DFT results

According to r2SCAN+rVV10, SrIn2P2 in P63/mmc, no. 194 has a volume of 26 A^3/atom. When it is measured, the volume is 25.86 Å³/atom (90 K, diffraction).
At the r2SCAN+rVV10 level, Ge2NbOF7 in Pc, no. 7 shows a volume of 14 A^3/atom.
According to r2SCAN+rVV10, LiMo3Re3Te8 in R3, no. 146 has a volume of 24 A^3/atom.
According to r²SCAN, hexagonal ZrRuP has a volume of 15 A^3/atom.
According to r²SCAN, Ta2ReSn in P4/nmm has a volume of 19 A^3/atom.
At the r2SCAN+rVV10 level, PbSe2O5 in C2/c, no. 15 shows a volume of 17 A^3/atom. In the lab, PbSe2O5 (P21/c) shows a volume of 15.58 Å³/atom (295 K, diffraction).
According to r2SCAN+U, HgMnTe3O12 in P2/c, no. 13 has a volume of 14 A^3/atom.
At the r²SCAN level, Rb4BaLa2ThO8 in Cmce, no. 64 shows a volume of 20 A^3/atom.
According to r²SCAN, MnCo6Al5 in P-3m1, no. 164 has a volume of 11 A^3/atom.
At the r²SCAN level, SrNbO3 in Cmcm, no. 63 shows a volume of 13 A^3/atom. In experiments on SrNbO3 (Pnma), the volume is 13.07 Å³/atom (diffraction).
At the r2SCANh level, SrZnO2 in Pnma shows a volume of 14 A^3/atom. In the lab, SrZnO2 (Pnma) shows a volume of 13.90 Å³/atom (diffraction).
At the r²SCAN level, Ca4MgTe3Se2 in Cm, no. 8 shows a volume of 29 A^3/atom.
At the r2SCAN+rVV10 level, Pb4MgO5 in I-4, no. 82 shows a volume of 18 A^3/atom.
At the r2SCAN+rVV10 level, Nd2ThAs3 in Immm shows a volume of 27 A^3/atom.
At the r2SCAN+rVV10 level, In2Se in P63/mmc, no. 194 shows a volume of 27 A^3/atom.
According to r2SCAN+rVV10, Rb4P2S6 in P21/c, no. 14 has a volume of 30 A^3/atom.